First-principles data

When a Pb-for-Bi substitution (Pb<sub>Bi</sub>) (8-fold site) in NaScBi<sub>2</sub>Sb<sub>2</sub> in Amm2 (25% Pb-doped) is calculated with GGA-PBE, the length of lattice vector a is 4.393 Å, the b-axis length is 4.497 Å, the c lattice constant is 17.19 Å, the mean distance between the dopant and its 8 nearest neighbours is 3.324 Å and the lattice volume change on a per-atom basis is 0.241 %.
We ran LDA on ScCu<sub>2</sub>InO<sub>4</sub> in C2/m and found that its length of lattice vector a is 11.48 Å, its b-axis length is 3.223 Å, its c lattice constant is 5.609 Å, its crystal density is 5.691 g/cm3, its mean NN distance is 1.881 Å and its lattice angle β of the conventional cell is 99.48 degrees.
When a Nb-for-W substitution (Nb<sub>W</sub>) in HfWO<sub>5</sub> in Pmma (1 out of 4) is calculated with GGA-PBE, the length of lattice vector a is 7.488 Å, the b-axis length is 3.873 Å, the c lattice constant is 6.326 Å, the mean distance between the dopant and its 6 nearest neighbours is 1.982 Å and the lattice volume change on a per-atom basis is 1.364 %.
When Ga<sub>6</sub>N<sub>5</sub>As in P3m1 is calculated with GGA-PBEsol, the length of lattice vector a is 3.271 Å and the c lattice constant is 16.69 Å.
When CaSb<sub>2</sub> in P2<sub>1</sub>/m is calculated with GGA-PBEsol, the length of lattice vector a is 4.567 Å, the b-axis length is 4.284 Å and the c lattice constant is 8.609 Å. When it is measured, a = 4.74, b = 4.18, c = 9.071 Å (monoclinic, 300 K, powder XRD, on the paper's own axes).
We ran r²SCAN on A15 Mo<sub>3</sub>Ge and found that its length of lattice vector a is 4.940 Å. As measured, it has a = 4.933 Å (polycrystal).
We ran PBE+D3(BJ) on VSe<sub>2</sub> in P-3m1 and found that its length of lattice vector a is 3.303 Å and its c lattice constant is 5.977 Å. In the lab, it shows a = 3.36 Å (CdI2 type).
We ran r²SCAN on a Pb-for-Al substitution (Pb<sub>Al</sub>) (next to 1 As and 3 Sb) in Al<sub>3</sub>BiAsSb in P3m1 (1 out of 12) and found that its length of lattice vector a is 4.339 Å, its c lattice constant is 10.63 Å, its mean distance between the dopant and its 4 nearest neighbours is 2.873 Å and its lattice volume change on a per-atom basis is 3.147 %.
When a Br-for-S substitution (Br<sub>S</sub>) (site 2 of 3) in TiSn<sub>3</sub>S<sub>4</sub>Se<sub>4</sub> in Cm (1 out of 8) is calculated with r²SCAN, the length of lattice vector a is 12.78 Å, the b-axis length is 7.655 Å, the c lattice constant is 7.446 Å, the mean distance between the dopant and its 3 nearest neighbours is 2.876 Å and the lattice volume change on a per-atom basis is 1.558 %.
When Ti<sub>2</sub>NbCN<sub>2</sub> in Imm2 is calculated with r²SCAN, the length of lattice vector a is 3.063 Å, the b-axis length is 4.309 Å, the c lattice constant is 9.240 Å, the crystal density is 6.226 g/cm3, the mean NN distance is 2.126 Å and the separation of the closest pair of atoms is 2.091 Å.
When a Ge-for-As substitution (Ge<sub>As</sub>) (site 2 of 3) in In<sub>3</sub>Ga<sub>2</sub>AlAs<sub>6</sub> in P-4m2 (1 out of 12) is calculated with GGA-PBEsol, the length of lattice vector a is 4.124 Å, the c lattice constant is 17.92 Å, the mean distance between the dopant and its 4 nearest neighbours is 2.533 Å and the lattice volume change on a per-atom basis is 0.066 %.
When a F-for-O substitution (F<sub>O</sub>) in Na<sub>4</sub>OBr<sub>2</sub> in I4/mmm (1 out of 5) is calculated with LDA, the length of lattice vector a is 4.446 Å, the c lattice constant is 14.57 Å, the mean distance between the dopant and its 6 nearest neighbours is 2.319 Å and the lattice volume change on a per-atom basis is 2.586 %.
When HfNi<sub>2</sub>Si<sub>2</sub> in I4/mmm is calculated with GGA-PBEsol, the length of lattice vector a is 3.711 Å and the c lattice constant is 9.601 Å.
When In2GaSb3 in I-4m2 is calculated with GGA-PBEsol, the length of lattice vector a is 4.528 Å, the c lattice constant is 19.09 Å, the crystal density is 5.641 g/cm3, the mean NN distance is 2.747 Å and the separation of the closest pair of atoms is 2.689 Å.
We ran GGA-PBE on As substituting for Si (site 1 of 3) in Pt4GeSi3 in Pm (16.7% As) and found that its length of lattice vector a is 5.738 Å, its b-axis length is 3.687 Å, its c lattice constant is 6.095 Å, its mean distance between the dopant and its 8 nearest neighbours is 2.749 Å and its lattice volume change on a per-atom basis is 2.314 %.
When an Al-for-Sn substitution (Al<sub>Sn</sub>) in Cd<sub>6</sub>SnSb in P4/mmm (1 out of 4) is calculated with GGA-PBEsol, the length of lattice vector a is 5.635 Å, the c lattice constant is 5.852 Å, the mean distance between the dopant and its 10 nearest neighbours is 3.029 Å and the lattice volume change on a per-atom basis is -1.239 %.
When an Ag-for-Pd substitution (Ag<sub>Pd</sub>) (next to 4 Au and 8 Pd) in MgPd<sub>6</sub>Au in P4/mmm (1 out of 24) is calculated with GGA-PBEsol, the length of lattice vector a is 3.917 Å, the c lattice constant is 7.852 Å, the mean distance between the dopant and its 12 nearest neighbours is 2.794 Å and the lattice volume change on a per-atom basis is 0.462 %.
We ran r²SCAN on a Sb-for-Se substitution (Sb<sub>Se</sub>) in cubic PdSe<sub>2</sub> (1 out of 16) and found that its length of lattice vector a is 6.258 Å, its mean distance between the dopant and its 4 nearest neighbours is 2.632 Å and its lattice volume change on a per-atom basis is 0.973 %.
We ran GGA-PBE on rock-salt SnSe in Fm-3m and found that its length of lattice vector a is 6.053 Å, its crystal density is 5.922 g/cm3, its mean NN distance is 3.026 Å and its mean interatomic distance between selenium and its 6 nearest neighbouring atoms is 3.026 Å. Experiment gives it a = 6.02 Å (cF8). Experiment gives SnSe (Pnma) a density of 6.18 g/cm³ (theoretical (fully dense) density).
When TaVN<sub>2</sub> in Cm is calculated with r²SCAN, the length of lattice vector a is 10.13 Å, the b-axis length is 5.619 Å, the c lattice constant is 5.065 Å and the lattice angle β of the conventional cell is 120.0 degrees.
When LiIn in Pm-3m is calculated with GGA-PBEsol, the length of lattice vector a is 3.340 Å.
When a (10-11)-oriented slab of In (thickness ≈ 12 Å) is calculated with GGA-PBE, the length of lattice vector a is 3.549 Å, the b-axis length is 5.477 Å, the mean NN distance is 3.263 Å and the separation of the outermost nuclei along the surface normal is 8.350 Å.
When a Cu-for-Mn substitution (Cu<sub>Mn</sub>) in Rb<sub>2</sub>MnF<sub>4</sub> in Fmmm (1 out of 4) is calculated with GGA-PBEsol, the length of lattice vector a is 5.969 Å, the b-axis length is 5.967 Å, the c lattice constant is 13.54 Å, the mean distance between the dopant and its 6 nearest neighbours is 2.136 Å and the lattice volume change on a per-atom basis is -1.052 %.
We ran GGA-PBE on WMoSi4 in C2/m and found that its length of lattice vector a is 8.501 Å, its b-axis length is 3.222 Å, its c lattice constant is 6.443 Å, its crystal density is 7.974 g/cm3, its mean NN distance is 2.607 Å and its lattice angle β of the conventional cell is 112.3 degrees.
When cubic perovskite BaNbO3 in Pm-3m is calculated with GGA-PBEsol, the length of lattice vector a is 4.082 Å. Experiment gives it a = 4.093 Å (perovskite, second of two samples, powder diffraction).
We ran r²SCAN on InAlAs<sub>2</sub> in Cm and found that its length of lattice vector a is 21.61 Å, its b-axis length is 4.149 Å, its c lattice constant is 6.822 Å, its crystal density is 4.750 g/cm3, its mean NN distance is 2.498 Å and its lattice angle β of the conventional cell is 90.00 degrees.
When a P-for-C substitution (P<sub>C</sub>) in HfNbCN in P4/mmm (25% P-doped) is calculated with GGA-PBE, the length of lattice vector a is 3.242 Å, the c lattice constant is 4.659 Å, the mean distance between the dopant and its 6 nearest neighbours is 2.474 Å and the lattice volume change on a per-atom basis is 6.382 %.
When a Fe-for-Pd substitution (Fe<sub>Pd</sub>) in PtPdSi<sub>2</sub> in P2<sub>1</sub>/m (-3% biaxial strain in the (010) plane (indexed on the ordered cell), 1 in 8) is calculated with GGA-PBEsol, the length of lattice vector a is 5.376 Å, the b-axis length is 3.644 Å, the c lattice constant is 5.799 Å, the mean distance between the dopant and its 10 nearest neighbours is 2.542 Å and the lattice volume change on a per-atom basis is -1.144 %.
We ran PBE+D3(BJ) on HfCl<sub>4</sub> in P2/c and found that its length of lattice vector a is 6.308 Å, its b-axis length is 7.387 Å, its c lattice constant is 6.175 Å, its crystal density is 3.899 g/cm3, its mean NN distance is 2.376 Å and its lattice angle β of the conventional cell is 108.6 degrees. In experiments on it, a = 6.327, b = 7.377, c = 6.2 Å (diffraction, on the paper's own axes) and the density is 3.9 g/cm³.
We ran r²SCAN on a 2D slab of In<sub>4</sub>Se<sub>3</sub>S and found that its length of lattice vector a is 3.998 Å, its b-axis length is 6.918 Å, its mean NN distance is 2.606 Å, its separation of the outermost nuclei along the surface normal is 5.372 Å and its mean interatomic distance between selenium and its 3 nearest neighbouring atoms is 2.645 Å.
When marcasite RuP<sub>2</sub> is calculated with r²SCAN, the length of lattice vector a is 5.111 Å, the b-axis length is 5.899 Å and the c lattice constant is 2.897 Å. In experiments on it, a = 5.117, b = 5.891, c = 2.871 Å (diffraction, on the paper's own axes).
When a Sc-for-Ti substitution (Sc<sub>Ti</sub>) (next to 6 Se) in Ti<sub>2</sub>SSe<sub>3</sub> in P3m1 (1 out of 8) is calculated with PBE+D3(BJ), the length of lattice vector a is 3.460 Å, the c lattice constant is 11.95 Å, the mean distance between the dopant and its 6 nearest neighbours is 2.640 Å and the lattice volume change on a per-atom basis is 1.181 %.